orthorhombic MgGa2SnN4 [Pmm2, orthorhombic] by r²SCAN -> strong optical absorption onset E_onset at 10 μm⁻¹ 2.993 eV, reflectance at 589 nm 19.32 %, real part of the complex refractive index at 589 nm 2.539, extinction coefficient κ (λ = 589 nm) 0.252, real part of the complex refractive index at 193 nm 2.517, extinction coefficient κ (λ = 193 nm) 1.198
trigonal AlBN2 [P3m1, trigonal] by RPA@r2SCAN (remark: doubtful: it includes the strain energy of another functional's geometry) -> formation energy from the elements -1.0 eV/atom
TiPt8 [I4/mmm], -3% uniaxial strain along [110] by PBEsol -> density of electronic states g(E) within roughly 0.2 eV on either side of the Fermi level 0.908 states/eV per atom, E(ε) − E(0) 8.520 meV/atom, uniaxial stress (tension positive) -5.898 GPa
cubic P [Pa-3, cubic] by vdW-DF3-opt2 -> volume 31 Å^3/atom; vs expt.: P (Cmce): volume 19.03 Å³/atom (293 K, diffraction)
thiourea (CH4N2S) [Pnma], at 8 GPa by r2SCAN+D3(BJ) (remark: doubtful) -> direction-averaged hole mass mh (harmonic mean) 0.970 mₑ
tetragonal ZrTi2Mo [P4/mmm, tetragonal] by WC -> density of electronic states g(E) within roughly 0.2 eV on either side of the Fermi level 1.603 states/eV per atom, mean Fermi speed 2.943 10⁵ m/s
monoclinic ordered Hf0.25Zr0.25Ti0.5Se0.5Te1.5 [Pm, monoclinic] by rev-vdW-DF2 -> volume 27 Å^3/atom
PdPtNi2Si4 [P1], P1 order with 33% unlike pairs by MACE-MPA-0 (machine-learned potential) -> volume 14 Å^3/atom
CoNi7Si2Ge2 [Pm], at 5 GPa by TM -> density of electronic states g(E) within roughly 0.4 eV on either side of the Fermi level 0.456 states/eV per atom
tetragonal Cu2CdSe4 [I4_1/a, tetragonal] by SevenNet-l3i5 (machine-learned potential) (remark: doubtful: it relaxed to a cell whose proportions differ from the given one's by over 8%) -> volume 22 Å^3/atom
monoclinic Ba2AgGa2O6 [C2/m, monoclinic] by r²SCAN -> crystallographic density Dx 5.254 g cm⁻³, nearest-neighbor distance averaged over all atoms 2.008 Å, lattice constant a 12.00 Å, cell parameter along the b axis 5.808 Å, lattice parameter c 6.072 Å, conventional unit-cell parameter β 112.6 degrees
orthorhombic RbSbH6 [Pmmm, orthorhombic], external pressure of 2.5 GPa by r2SCAN+D3(BJ) -> crystallographic density Dx 3.243 g cm⁻³, nearest-neighbor distance averaged over all atoms 1.526 Å, average Sb-site bond length (8 nearest neighbors) 2.432 Å
monoclinic S [C2/c, monoclinic], external pressure of 6 GPa by LC-ωPBE -> calculated lowest direct bandgap 7.503 eV
tetragonal VAg6In [P4/mmm, tetragonal] by PBEsol+DMFT (remark: not the ground state) -> largest lasting magnetic moment of any d shell in the paramagnetic regime 3.539 μ_B, maximum instantaneous local moment of a d shell 3.668 μ_B
monoclinic CrSBr [C2/m, monoclinic] by HSE06 -> maximum local spin moment 3.005 μ_B; vs expt.: CrSBr (orthorhombic FeOCl-type, Pmmn): ordered moment 3.09 μB (for Cr, 1.8 K, neutron powder diffraction)
monoclinic ordered NiTe0.5Se1.5 [C2/m, monoclinic] by LDA -> density of electronic states g(E) within roughly 0.4 eV on either side of the Fermi level 0.515 states/eV per atom
cubic GaGe [F-43m, cubic] by PET-OMat-S (machine-learned potential) -> elastic stiffness c11 47.16 GPa, elastic stiffness c12 46.78 GPa, elastic stiffness c44 -4.65 GPa
trigonal MoSiO2 [P3m1, trigonal], external pressure of 1 GPa by rev-vdW-DF2 -> density of electronic states g(E) within roughly 0.2 eV on either side of the Fermi level 0.320 states/eV per atom, mean Fermi speed 5.602 10⁵ m/s
orthorhombic Cu2GaMnSe4 [Aem2, orthorhombic] by AM05+SOC (remark: not the ground state) -> calculated band gap Eg 0.0 eV
HfAu4Cd [C2/m] by PBEsol -> ΘD (elastic) 197.9 K
tetragonal GdPtPO [P4/nmm, tetragonal] by PBEsol -> reflectance at 589 nm 22.96 %, real part of the complex refractive index at 589 nm 2.757, extinction coefficient κ (λ = 589 nm) 0.445, real part of the complex refractive index at 193 nm 2.193, extinction coefficient κ (λ = 193 nm) 1.529
monoclinic MnPt2Co3 [C2/m, monoclinic], [010] axis strained uniaxially by +0.75% by PBEsol+DMFT -> largest lasting magnetic moment of any d shell in the paramagnetic regime 3.248 μ_B, maximum instantaneous local moment of a d shell 3.495 μ_B
orthorhombic PtAg3Cu4 [Pmm2, orthorhombic], +1% (100) biaxial strain by PBEsol -> density of electronic states g(E) within roughly 0.2 eV on either side of the Fermi level 0.247 states/eV per atom, E(ε) − E(0) 1.052 meV/atom, mean in-plane stress σ∥ (positive = tensile) 1.354 GPa
double perovskite Ca2CoTeO6, in the ferromagnetic phase by B3LYP -> maximum local spin moment 2.691 μ_B; vs expt.: Ca2CoTeO6 (P21/c): ordered moment 2.37 μB (for Co, 2.2 K, neutron powder diffraction)
tetragonal ordered Zn0.5Hg0.5SiP2 [I-4, tetragonal] by PBEsol (remark: doubtful) -> CBM effective mass 0.30 mₑ
wurtzite-derived Zn2PN3 by r²SCAN -> lattice constant a 9.336 Å, cell parameter along the b axis 5.451 Å, lattice parameter c 4.925 Å, crystallographic density Dx 5.400 g cm⁻³, nearest-neighbor distance averaged over all atoms 1.755 Å; vs expt.: a = 9.418, b = 5.44, c = 4.948 Å (powder X-ray diffraction, on the paper's own axes)
wolframite InTaO4 [P2/c], -3% uniaxial strain along [100] by PBEsol -> CBM effective mass 1.04 mₑ
tetragonal Cu5Zn4In [P4/mmm, tetragonal] by MACE-MPA-0 (machine-learned potential) (remark: without LO-TO splitting) -> top zone-centre optical mode 183 cm^-1
trigonal Ag2CuSn [P3m1, trigonal] by LDA -> volume 17 Å^3/atom
cubic IrCo7 [Fm-3m, cubic] by SevenNet-0 (machine-learned potential) -> formation energy from the elements 0.0 eV/atom
Ti2RuSi2 [P4/mbm], -1.6% uniaxial strain along [100] by r²SCAN -> volume 14 Å^3/atom
tetragonal PtCuO4 [I4_1md, tetragonal] by r²SCAN -> calculated band gap Eg 0.0 eV